Calculated properties

formula  symmetry  system  expt.  method  result
(20-25)-oriented Pd<sub>4</sub>Sn surface  R-3m, No. 166  -  -  r²SCAN  surface energy per unit area 1.3 J m-2
Eu<sub>3</sub>Pt<sub>2</sub>  R-3, No. 148  -  -  r²SCAN  crystal density 10.44 g/cm³; decomposition energy ΔE<sub>d</sub> (compound minus competing phases) -13 meV/atom; atomization energy per atom 4.53 eV/atom; N(E<sub>F</sub>) 0.69 per eV per atom
La2InO2  I4/mmm  -  -  r2SCAN+rVV10  largest atomic magnetic moment 0.64 μ_B; magnetization 0.00 T; energy gain of the FM state over the most stable alternative spin configuration -31 meV per magnetic atom
SrNiO<sub>3</sub>  R-3m, No. 166  -  -  r2SCAN+U  bulk elastic modulus 116 GPa
(001)-oriented WZnAl<sub>2</sub> surface  I4/mmm, No. 139  slab: large  -  RPBE  energy of hydrogen adsorption with the revised Perdew–Burke–Ernzerhof (RPBE) functional -0.57 eV
TlCuThSeS<sub>2</sub>  Cmcm, No. 63  -  -  r²SCAN  V/N 27 Å^3/atom
MgHfW3O12  P213  -  -  r²SCAN  formation energy from the elements -2.6 eV/atom
Bi<sub>3</sub>Sb<sub>3</sub>F<sub>22</sub>  P1, No. 1  -  -  r2SCAN+rVV10  E<sub>ST</sub> (electron) 1.79 eV; separation between the self-trapped electron level and the bottom of the conduction band 3.60 eV; energy gain from electron self-localization on a metal or metalloid atom 1.79 eV
Sc<sub>2</sub>Hf<sub>3</sub>GeSe<sub>10</sub>  P-1, No. 2  -  -  r²SCAN  bulk elastic modulus 36 GPa
Rb<sub>2</sub>LiAlAs<sub>2</sub>  Pmmn, No. 59  -  -  HSE06+D3  calculated E<sub>g</sub> (direct) 1.05 eV; calculated band gap with SOC 1.04 eV; crystal density 3.59 g/cm³; decomposition energy ΔE<sub>d</sub> (compound minus competing phases) 178 meV/atom
SiO<sub>2</sub>  P2<sub>1</sub>2<sub>1</sub>2<sub>1</sub>, No. 19  -  SiO2 (P42/mnm): optical gap = 8.75 eV (single crystal, 290 K, optical absorption threshold)  HSE06  calculated E<sub>g</sub> (direct) 7.50 eV
LiW<sub>4</sub>Si<sub>9</sub>P<sub>15</sub>  P-3m1, No. 164  no spin  -  r2SCAN+rVV10  V/N 19 Å^3/atom
Cs2Rb2PdTe2Cl2  Pbam  -  -  rev-vdW-DF2  net magnetic moment μ 0.0 μ_B/atom
Sc<sub>9</sub>Ti<sub>3</sub>N<sub>13</sub>  R3, No. 146  -  -  r²SCAN  crystal density 4.29 g/cm³; decomposition energy ΔE<sub>d</sub> (compound minus competing phases) 41 meV/atom; atomization energy per atom 6.51 eV/atom
(001)-oriented ReCoB<sub>4</sub> surface  Pmma, No. 51  no spin  -  PBEsol  WF 5.0 eV
CaBe<sub>8</sub>C<sub>3</sub>N<sub>2</sub>  P-3m1, No. 164  -  -  r²SCAN  bulk elastic modulus 191 GPa
GaTh<sub>2</sub>N<sub>2</sub>  P4/nmm, No. 129  -  -  LDA  V/N 16 Å^3/atom
(010)-oriented CsMoReO<sub>7</sub> surface  Cc, No. 9  -  -  r2SCAN+U+rVV10  VBM depth below vacuum 7.0 eV
Ag<sub>2</sub>SnCl<sub>6</sub>  R-3, No. 148  -  -  r2SCAN+rVV10  formation energy from the elements -1.0 eV/atom
NiAs-type MgSe  P63/mmc  -  MgSe (zinc blende, F-43m): band gap = 4.05 eV (300 K)  HSE06  calculated VBM–CBM gap 3.4 eV
Na<sub>3</sub>Ga<sub>2</sub>(PO<sub>4</sub>)<sub>3</sub>  Ia-3d, No. 230  element: Na  -  r²SCAN  E<sub>bind</sub> (least tightly bound Na atom) 5.49 eV; deintercalation potential of the least strongly bound Na atom 5.49 V; partial atomic volume of the most easily extracted sodium atom 0.7 Å3; change in total magnetization of the cell upon extraction of one sodium atom 1 μ_B; initial Na extraction voltage 5.49 V
(001)-oriented SnGeO<sub>2</sub>F<sub>4</sub> surface  P-1, No. 2  -  -  r2SCAN+rVV10  depth of the valence band maximum below the vacuum level in semilocal DFT 10.66 eV; semi-local DFT electron affinity (EA) 7.17 eV
(010)-oriented PdB surface  Cmcm, No. 63  -  -  r²SCAN  WF 4.5 eV
NaNbO3  P212121  -  NaNbO3 (Pbcm): volume = 11.88 Å³/atom (diffraction)  HSE06+D3  V/N 11 Å^3/atom
KGdRu<sub>3</sub>Si<sub>2</sub>As  P4/nmm, No. 129  -  -  r²SCAN  bulk elastic modulus 34 GPa
BiTi<sub>6</sub>S<sub>13</sub>Br  R3, No. 146  -  -  HSE06+D3  formation energy from the elements -1.2 eV/atom
Co<sub>2</sub>Ga<sub>2</sub>GeAs  R3m, No. 160  -  -  r²SCAN  calculated VBM–CBM gap 0.0 eV
ScFeGe  P-62m  -  -  r²SCAN  V/N 16 Å^3/atom
Sr<sub>3</sub>Ge<sub>7</sub>Si<sub>5</sub>O<sub>27</sub>  P1, No. 1  -  -  HSE06  formation energy from the elements -2.4 eV/atom
(11-21)-oriented CaCu5-type ThFe<sub>5</sub> surface  -  -  -  r²SCAN  surface energy per unit area 1.9 J m-2
Co5Ni2Pt5  P21/m  -  -  r²SCAN  calculated VBM–CBM gap 0.0 eV
CoN  F-43m, No. 216  -  -  r²SCAN  crystal density 6.30 g/cm³; atomization energy per atom 4.65 eV/atom; N(E<sub>F</sub>) 0.471 per eV per atom